First-principles data

Q: What does PW91 give for ordered Ga₀.₂₅Al₀.₇₅N [Cm, No. 8]?
A: The calculated band gap is 3.6 eV.
In the lab, Ga0.25Al0.75N (alloy, P63mc) shows a band gap of 5.2 eV (film, doped, 295 K, photoluminescence).

Task: estimate the rev-vdW-DF2 result for SCl [Aea2, No. 41].
Answer: calculated band gap 2.3 eV

Q: What does r2SCAN+D3(BJ) give for InGa₂Sb₂As [P3m1, No. 156]?
A: The calculated band gap is 0.0 eV.

Task: estimate the HSE06@PBE result for ordered Ge₀.₅Si₀.₅O₂ [P321, No. 150] (+2% equibiaxial strain in (0001)).
Answer: calculated band gap 5.8 eV

Q: What does TPSS give for MgGeN2 [P3m1] (+3% uniaxial strain along [0001])?
A: The calculated band gap is 0.2 eV.
In the lab, MgGeN2 (Pna21) shows a band gap of 4.28 eV (film, optical transmittance).

Q: What does LDA give for ordered Ge₀.₅Si₂.₅N₄ [Pm, No. 6] (+1% [010] uniaxial strain)?
A: The calculated band gap is 3.8 eV.

Q: What does HSE06 give for Li₂VSe₂ [P-4m2, No. 115] (FM state)?
A: The calculated band gap is 0.0 eV.

Task: estimate the HSE06 result for In2PI [P-6m2].
Answer: calculated band gap 1.3 eV

Q: What does HSE06 give for Pb₂HfTiO₆ [I4/m, No. 87] (+0.8% equibiaxial strain in (001))?
A: The calculated band gap is 3.5 eV.

Task: estimate the HSE06 result for S [P3₂21, No. 154] (+3% strain along the [1-100] axis, no transverse cell relaxation).
Answer: calculated band gap 2.8 eV
Experiment gives unstrained S (orthorhombic, Fddd) a band gap of 2.6 eV.

Q: What does PBE+D3(BJ) give for Sr₂N [R-3m, No. 166]?
A: The calculated band gap is 0.0 eV.

Task: estimate the GW (G₀W₀@PBE) result for wurtzite GaN [P63mc].
Answer: calculated band gap 2.9 eV
When it is measured, the band gap is 3.51 eV (wurtzite, 2 K).